{"formula": "chalcopyrite copper indium diselenide", "xc": "GGA-PBE", "lattice constant a [Å]": 5.872, "lattice constant c [Å]": 11.82, "measured": "a = 5.789, c = 11.612 Å (chalcopyrite, 298 K)"}
{"formula": "GaIn2O6Sc", "sg": "R3, no. 146", "xc": "GGA-PBEsol", "lattice constant a [Å]": 5.334, "lattice constant c [Å]": 14.14}
{"formula": "L21 FeRu2Sn", "xc": "GGA-PBEsol", "lattice constant a [Å]": 6.149, "measured": "a = 6.2 Å (Heusler, 298 K)"}
{"formula": "CoNiPt2Si4", "sg": "Pm, no. 6", "case": "Ag_Pt (next to 2 Co, 2 Pt and 6 Si), 25% Ag-doped, at a (001) biaxial strain of +0.5% (ordered structure's axes)", "xc": "GGA-PBE", "lattice constant a [Å]": 5.400, "lattice constant b [Å]": 3.445, "lattice constant c [Å]": 5.921, "mean distance from the doped site to its 10 nearest neighbours [Å]": 2.679, "change in volume per atom [%]": 0.705}
{"formula": "2H-silicon carbide", "sg": "P63mc, no. 186", "xc": "GGA-PBEsol", "lattice constant a [Å]": 3.078, "lattice constant c [Å]": 5.051, "measured": "a = 3.08 Å (2H, approximate value)"}
{"formula": "NiPt3Si4", "sg": "Pm, no. 6", "case": "As_Si (next to 1 Ni, 5 Pt and 2 Si), 25% As substitution", "xc": "r2SCAN meta-GGA", "lattice constant a [Å]": 5.619, "lattice constant b [Å]": 3.573, "lattice constant c [Å]": 5.948, "mean distance from the doped site to its 8 nearest neighbours [Å]": 2.655, "change in volume per atom [%]": 4.248}
{"formula": "NbS8TaW2", "sg": "Imm2, no. 44", "xc": "PBE+D3(BJ)", "lattice constant a [Å]": 3.224, "lattice constant b [Å]": 24.02, "lattice constant c [Å]": 5.591}
{"formula": "α-potassium bifluoride", "case": "O_F, sublattice concentration 1/16", "xc": "r2SCAN meta-GGA", "lattice constant a [Å]": 5.615, "lattice constant c [Å]": 6.782, "mean distance from the doped site to its nearest neighbour [Å]": 1.058, "change in volume per atom [%]": 0.806}
{"formula": "lithium barium fluoride", "sg": "Pm-3m, no. 221", "xc": "GGA-PBE", "lattice constant a [Å]": 4.045, "measured": "a = 3.995 Å"}
{"formula": "ordered Cd0.25Zn0.75O", "sg": "P3m1, no. 156", "case": "Al_Zn (site 1 of 3), 8.33% Al substitution", "xc": "GGA-PBE", "lattice constant a [Å]": 3.339, "lattice constant c [Å]": 11.11, "mean distance from the doped site to its 4 nearest neighbours [Å]": 1.829, "change in volume per atom [%]": -0.490}
{"formula": "HfO8Si2Zr", "sg": "I-4, no. 82", "xc": "GGA-PBE", "lattice constant a [Å]": 4.763, "lattice constant c [Å]": 10.60}
{"formula": "Ca2Ni6P5", "sg": "I4/mmm", "xc": "GGA-PBEsol", "lattice constant a [Å]": 3.825, "lattice constant c [Å]": 23.59}
{"formula": "hexagonal-diamond Ge", "sg": "P63/mmc", "case": "under +2.4% of biaxial strain in the (0001) plane", "xc": "GGA-PBEsol", "lattice constant a [Å]": 4.102, "lattice constant c [Å]": 6.559, "measured": "Ge (P63/mmc): a = 3.986, c = 6.577 Å (nanostructure, synchrotron X-ray diffraction)"}
{"formula": "GaAlAsSb", "sg": "Pmm2", "case": "Ge substituting for Ga, 1 in 8", "xc": "r2SCAN meta-GGA", "lattice constant a [Å]": 4.168, "lattice constant b [Å]": 4.241, "lattice constant c [Å]": 5.912, "mean distance from the doped site to its 4 nearest neighbours [Å]": 2.613, "change in volume per atom [%]": 0.735}
{"formula": "rocksalt yttrium bismuthide", "sg": "Fm-3m, no. 225", "xc": "GGA-PBE", "lattice constant a [Å]": 6.332, "density [g/cm³]": 7.794, "mean distance to the nearest neighbour [Å]": 3.166, "mean distance from Bi to its 6 nearest neighbours [Å]": 3.166, "measured": "a = 6.261 Å"}
{"formula": "AuSi3Sr", "sg": "I4mm, no. 107", "case": "Pd_Au, ε_biaxial = +0.75%, strain plane (001) in the ordered-cell basis, doping level 1/9", "xc": "GGA-PBEsol", "lattice constant a [Å]": 4.413, "lattice constant c [Å]": 9.774, "mean distance from the doped site to its 5 nearest neighbours [Å]": 2.429, "change in volume per atom [%]": -0.113}
{"formula": "Se8Sn3Zr", "sg": "P-3m1, no. 164", "xc": "r2SCAN+D3(BJ)", "lattice constant a [Å]": 7.648, "lattice constant c [Å]": 6.211, "density [g/cm³]": 5.696, "mean distance to the nearest neighbour [Å]": 2.707, "mean spacing of the layers [Å]": 6.211}
{"formula": "SbSI", "sg": "Pnma", "case": "Br substituting for I, 1 in 8", "xc": "PBE+D3(BJ)", "lattice constant a [Å]": 8.416, "lattice constant b [Å]": 4.040, "lattice constant c [Å]": 10.06, "mean distance from the doped site to its 2 nearest neighbours [Å]": 2.949, "change in volume per atom [%]": -1.029}
{"formula": "vacancy-ordered double perovskite cesium zirconium iodide", "case": "Ba_Cs, 12.5% Ba substitution", "xc": "GGA-PBEsol", "lattice constant a [Å]": 11.52, "change in volume per atom [%]": -0.452}
{"formula": "Al3As2P", "sg": "P3m1, no. 156", "case": "+1.2% biaxial strain in the (0001) plane ({111} of the parent cubic lattice)", "xc": "GGA-PBEsol", "lattice constant a [Å]": 4.015, "lattice constant c [Å]": 9.652}
{"formula": "Al2CoNi", "sg": "C2/m, no. 12", "case": "Ga_Ni, doped at 1 in 8, biaxially strained by +0.5% in the (001) plane", "xc": "GGA-PBEsol", "lattice constant a [Å]": 5.731, "lattice constant b [Å]": 11.54, "lattice constant c [Å]": 2.835, "mean distance from the doped site to its 14 nearest neighbours [Å]": 2.685, "change in volume per atom [%]": 1.395}
{"formula": "Ge3NaP3", "sg": "Pmc21, no. 26", "case": "Si_P (site 1 of 3), sublattice concentration 1/12", "xc": "GGA-PBE", "lattice constant a [Å]": 3.699, "lattice constant b [Å]": 8.092, "lattice constant c [Å]": 10.91, "mean distance from the doped site to its 3 nearest neighbours [Å]": 2.436, "change in volume per atom [%]": -1.194}
{"formula": "NiPdSi2", "sg": "Pmm2, no. 25", "xc": "r2SCAN meta-GGA", "remark": "doubtful", "lattice constant a [Å]": 3.219, "lattice constant b [Å]": 3.263}
{"formula": "MgZr3", "sg": "Pm-3m, no. 221", "xc": "GGA-PBEsol", "lattice constant a [Å]": 4.419, "density [g/cm³]": 5.736, "mean distance to the nearest neighbour [Å]": 3.124, "shortest distance between two atoms [Å]": 3.124}